{"compound": "GdFeO3", "space_group": "Pnma", "lab value": "band gap = 2.21 eV (powder, UV-vis absorption)", "method": "r²SCANh", "calculated least direct gap [eV]": 3.08}
{"compound": "CsBa2SnS4Cl", "space_group": "P21/c", "lab value": "volume = 30.44 Å³/atom (153 K, diffraction)", "method": "LAK", "volume [Å³ per atom]": 32}
{"compound": "full-Heusler SnTiPd2", "lab value": "a = 6.335 Å (cubic MnCu2Al-type full Heusler, 300 K, powder XRD)", "method": "optB86b-vdW", "lattice constant a [Å]": 6.418}
{"compound": "BSb", "space_group": "F-43m", "method": "B3LYP", "calculated band gap [eV]": 1.9}